Calculated properties

formula  space group  case  functional  remark  result  expt.
Mn$_5$S$_4$Se  R3m, no. 160  -  PBE  -  maximum site-projected spin moment 4.725 μ_B  -
GeHf$_3$O$_8$  C2, no. 5  -  vdW-DF-cx  -  computed bandgap 4.31 eV  -
Be$_{15}$Fe$_8$Tm$_6$  Fm$\bar{3}$m, no. 225  -  PBE  -  E$_f$ -0.07 eV atom⁻¹  -
AlGaPSb  Pmm2, no. 25  -  r²SCAN+D3(BJ)  -  isotropic aggregate V$_S$ 3.135 km/s; θ$_D$ from the mean sound velocity 358.4 K  -
Cu2O  Pn-3m  +1.2% biaxial strain in the (001) plane  MACE-MPA-0 (machine-learned potential)  -  lowest Γ-point phonon frequency excluding acoustic modes (imaginary reported as negative) 54.13 cm⁻¹  -
BiGaO$_3$  C2/m, no. 12  -0.8% uniaxial strain along [001]  PBE  -  length of lattice vector a 12.43 Å; length of lattice vector b 3.240 Å; lattice parameter c 7.114 Å; theoretical density 7.870 g/cm³; mean NN distance 2.052 Å; shortest center-to-vertex distance in the O coordination polyhedron 1.947 Å  -
Al$_2$LaO$_6$Y  P4/mmm, no. 123  -  r²SCAN+D3(BJ)-ATM  -  cell volume per atom 10.4 Å³ per atom  -
CaSi  P6$_3$/mmc, no. 194  -  PBE  -  electronic density of states near the Fermi level (within about 0.2 eV) 0.360 states/eV per atom; mean Fermi speed 9.167 10⁵ m/s; total energy with respect to the Cmcm structure 492.5 meV atom⁻¹  -
CoCu$_6$Ni$_2$Pt$_3$  Pmm2, no. 25  -  PBEsol  -  length of lattice vector a 2.625 Å; length of lattice vector b 12.71 Å; lattice parameter c 4.384 Å; theoretical density 12.97 g/cm³; mean NN distance 2.539 Å; shortest center-to-vertex distance in the Ni coordination polyhedron 2.545 Å  -
As$_2$In$_2$ScTa  F222, no. 22  -  PBEsol  -  electronic density of states near the Fermi level (within about 0.2 eV) 0.472 states/eV per atom  -
BN$_2$Sc  R3m, no. 160  -  PET-MAD-S 1.6 (machine-learned potential)  -  cell volume per atom 10.1 Å³ per atom  -
MgO$_4$SiZn  Imma, no. 74  -  MACE-MPA-0 (machine-learned potential)  -  bulk modulus K 161 GPa  -
InO$_3$Sc  P6$_3$/mmc, no. 194  on the lattice of InGaO3  PBEsol  -  lowest Γ-point phonon frequency excluding acoustic modes (imaginary reported as negative) 69.30 cm⁻¹  -
ClMg$_2$P  R3m, no. 160  -  PBE+D3(BJ)  -  Hill shear modulus 11.74 GPa; VRH-averaged elastic modulus E 31.65 GPa; elastic constant C$_{11}$ 76.97 GPa; elastic constant C$_{12}$ 45.84 GPa; elastic constant C$_{13}$ 19.16 GPa  -
PtTe$_4$V  P2/m, no. 10  at 6 GPa  PBE  -  electronic density of states near the Fermi level (within about 0.2 eV) 0.543 states/eV per atom; spin polarization around the Fermi energy 44.22 %; maximum site-projected spin moment 1.806 μ_B  -
B$_2$NP  P$\bar{4}$m2, no. 115  -  PBE  -  cell volume per atom 8.8 Å³ per atom  -
Al$_8$Cu$_2$IrNi$_5$  Cmmm, no. 65  -  PBE  doubtful: it includes the strain energy of another functional's geometry  E$_f$ -0.56 eV atom⁻¹  -
PbSnOCl2  Pmmn  -  PBEsol  -  effective mass of electrons 0.35 m_0  -
BLi$_6$Si$_2$  P$\bar{6}$2m, no. 189  -  PBE  -  E$_f$ 0.05 eV atom⁻¹  -
CGa$_2$S  R3m, no. 160  -1% uniaxial strain along [0001]  PBE  -  harmonic mean of the directional hole effective masses 0.286 m_0; total energy per atom referenced to zero strain 0.560 meV atom⁻¹; uniaxial tensile stress (negative in compression) -1.080 GPa  -
B2 AlNi  -  -  PBEsol  -  elastic constant C$_{44}$ 128.8 GPa; isotropic Poisson ratio (VRH) 0.301; longitudinal sound speed in the polycrystalline material 6.757 km/s; isotropic aggregate V$_S$ 3.606 km/s; θ$_D$ from the mean sound velocity 526.6 K  C44 112.1 GPa (single crystal), Poisson's ratio 0.313 (298 K)
Mn$_2$O$_{15}$Pb$_5$Ti$_3$  Pmm2, no. 25  -  r²SCAN  -  net magnetization 0.24 μB per atom  -
Mg$_2$O$_3$Zn  Pmmm, no. 47  at 4.5 GPa  PBEsol  -  maximum distance from O to its first-shell neighbors 2.117 Å; volumetric change -2.488 %  -
SnTa$_3$Te$_6$  P6$_3$/mcm, no. 193  -  MACE-MPA-0 (machine-learned potential)  -  Hill shear modulus 21.62 GPa; VRH-averaged elastic modulus E 53.57 GPa; elastic constant C$_{11}$ 84.47 GPa; elastic constant C$_{12}$ 18.11 GPa; elastic constant C$_{13}$ 20.67 GPa; elastic constant C$_{33}$ 38.91 GPa  -